trigonal Cs3Ag2YF9 [P-3m1, No. 164] was studied in r²SCAN, where its average volume per atom equals 19 Å3/atom.
cubic Ir2CuSi [Fm-3m, No. 225] was studied in r²SCAN, where its average volume per atom equals 13 Å3/atom.
monoclinic TlCoInF6 [C2/m, No. 12] was studied in r2SCAN+U, where its average volume per atom equals 18 Å3/atom.
triclinic C8H7N3O2 [P-1, No. 2] was studied in r2SCAN+rVV10, where its average volume per atom equals 9 Å3/atom. When C8H7N3O2 (P-1) is measured, the volume is 10.12 Å³/atom (298 K, diffraction).
tetragonal Ag2AlSn [P4/mmm, No. 123] was studied in r²SCAN, where its average volume per atom equals 19 Å3/atom.
Within r²SCAN, tetragonal LaVO4 [P4/nbm, No. 125] is found to have an average volume per atom of 13 Å3/atom. Experiment gives LaVO4 (P21/c) a volume of 13.91 Å³/atom (diffraction).
Within r2SCAN+U, triclinic ZnCoGe2O6 [P-1, No. 2] is found to have an average volume per atom of 11 Å3/atom.
Within r²SCAN, cubic Cs2AgBiF6 [Fm-3m, No. 225] is found to have an average volume per atom of 20 Å3/atom.
Within r²SCAN, ZrTi2Rh3 [P4/mmm] is found to have an average volume per atom of 16 Å3/atom.
K2WBr6 [I4/m] was studied in r2SCAN+U+rVV10, where its average volume per atom equals 31 Å3/atom.
Within r²SCAN, tetragonal BaEuCl2F2 [P4mm, No. 99] is found to have an average volume per atom of 21 Å3/atom.
Within r²SCAN, tetragonal ScMgZr2O [P4/mmm, No. 123] is found to have an average volume per atom of 18 Å3/atom.
monoclinic Sc2RhGe [P21/m, No. 11] was studied in r²SCAN, where its average volume per atom equals 18 Å3/atom.
Within r²SCAN, MgScNb2N4 [P2/m] is found to have an average volume per atom of 11 Å3/atom.
Within r²SCAN, trigonal ZrV8W3 [P3m1, No. 156] is found to have an average volume per atom of 15 Å3/atom.
Within r²SCAN, tetragonal BaTa2Nb2O6 [P4/mmm, No. 123] is found to have an average volume per atom of 13 Å3/atom.